First-principles data

1. Na₃InI₃Cl₃ (P1): PBEsol m_e* 0.55 m₀
2. β-zirconium monosilicide, +1.2% uniaxial strain along [010]: PBEsol average volume per atom 17.4 Å³/atom [experiment: unstrained ZrSi (Cmcm): volume 17.49 Å³/atom (diffraction)]